| formula | symmetry | system | theory | remark | computed band gap [eV] | measured |
|---|---|---|---|---|---|---|
| Hf5Zn | P4/mmm | - | HSE06 | - | 0.00 | - |
| rubidium sodium fluoride (RbNa₂F₃) | Immm, #71 | - | CAM-B3LYP | - | 10.92 | - |
| magnesium zinc oxide (MgZn₃O₄) | Cmmm, #65 | - | revTPSS | - | 1.29 | MgZn3O4 (alloy, P63mc): band gap = 3.83 eV (film, optical absorption) |
| europium manganese antimonide (EuMn₂Sb₂) | P3m1, #156 | - | HSE06 | doubtful | 0.64 | - |
| baddeleyite-type TiO₂ | P2₁/c, #14 | (001) in-plane biaxial strain of -1.5% | B3PW91 | - | 4.03 | unstrained TiO2 (phase not stated): band gap = 3.2 eV (bulk) |
| TiGe₃O₈ | C222, #21 | - | HSE06 | - | 4.71 | - |
| AlGa₅P₂As₄ | R3, #146 | - | LDA | - | 0.85 | - |
| intermetallic AlNb₅ | Cmmm, #65 | at p = 7.5 GPa | r²SCAN | - | 0.00 | - |
| mercury telluride (HgTe) | P3₂21, #154 | (112̄0) in-plane biaxial strain of -2% | DD-r2SCANH | - | 1.13 | unstrained HgTe (F-43m): band gap = 0.0 eV (300 K) |
| manganese iron silicide (Mn₂FeSi) | F4̄3m, #216 | with the lattice vectors of Mn₂FeGe | rMGGAC | doubtful | 0.00 | - |
| Sr₂CsO₆I | R3̄, #148 | - | MN15 | - | 6.16 | - |
| cobalt gallium germanide (CoGaGe) | P4/nmm, #129 | - | LDA | - | 0.00 | - |